{"compound": "cubic ZnPb₃", "space_group": "Pm3̄m", "method": "DFT-PBEsol", "density [g/cm³]": 10.67, "mean distance to the nearest neighbour [Å]": 3.356, "lattice constant a [Å]": 4.746, "mean distance from Pb to its 12 nearest neighbours [Å]": 3.356, "mean distance from Zn to its 12 nearest neighbours [Å]": 3.356}
{"compound": "monoclinic W₃Mo₂(100) surface", "space_group": "C2/m", "system": "slab thickness = 12.8 Å", "method": "DFT-r2SCAN", "remark": "doubtful: it includes the strain energy of another functional's geometry", "surface energy [J/m²]": 3.68}
{"compound": "orthorhombic TiSiO₄(010) surface", "space_group": "Cmmm", "system": "slab thickness = 6.3 Å", "method": "PET-OMAD-S (machine-learned potential)", "surface energy [J/m²]": 0.83}
{"compound": "ZrB₂", "system": "(112̄0)-cut slab, ~9 Å thick", "method": "DFT (LDA)", "lattice constant a [Å]": 3.480, "lattice constant b [Å]": 5.419, "mean distance to the nearest neighbour [Å]": 1.993, "height between the outermost atoms [Å]": 7.984}
{"compound": "hexagonal Y₂O₃", "space_group": "P3̄m1", "method": "DFT-PBEsol", "formation energy [eV per atom]": -3.65, "expt.": "Y2O3 (α, Ia-3): formation enthalpy = -1905.4 kJ/mol (298 K)"}
{"compound": "SnO2", "space_group": "P3221", "system": "(0001) surface, 8.5 Å film", "method": "SCAN", "electron affinity [eV]": 5.81, "expt.": "SnO2 (P42/mnm): electron affinity = 4.9 eV"}
{"compound": "orthorhombic Ti₂CoNiSi₂", "space_group": "Pmn2₁", "system": "substitutional Hf on the Ti site (site 2 of 2), doped with 25% hafnium", "method": "MS2", "density of states within about 0.4 eV of the Fermi level [states/eV per atom]": 0.602}
{"compound": "K2SiO3", "space_group": "Cmcm", "method": "DFT (LDA)", "volume [Å³ per atom]": 13.2, "expt.": "K2SiO3 (P21/c): volume = 16.80 Å³/atom (diffraction)"}
{"compound": "rhombohedral ScGaN₂", "space_group": "R3̄m", "system": "substitutional C on the N site, 1 of 14 replaced", "method": "MACE-MPA-0 (machine-learned potential)", "substitution energy [eV]": 2.38}
{"compound": "trigonal AuCuSn₂", "space_group": "P3̄m1", "method": "PET-MAD-S 1.6 (machine-learned potential)", "remark": "without LO-TO splitting", "highest zone-center phonon frequency [cm⁻¹]": 204}
{"compound": "covellite CuS(0001) surface", "system": "slab thickness = 13.7 Å", "method": "DFT-PBEsol", "remark": "doubtful: it includes the strain energy of another functional's geometry", "surface energy [J/m²]": 0.64}
{"compound": "orthorhombic Sn₃GeO₈", "space_group": "Cmmm", "system": "neutral Sn vacancy defect (site 2 of 2), 24-atom supercell, referenced to the pure elements", "method": "MACE-MPA-0 (machine-learned potential)", "formation energy [eV]": 11.28}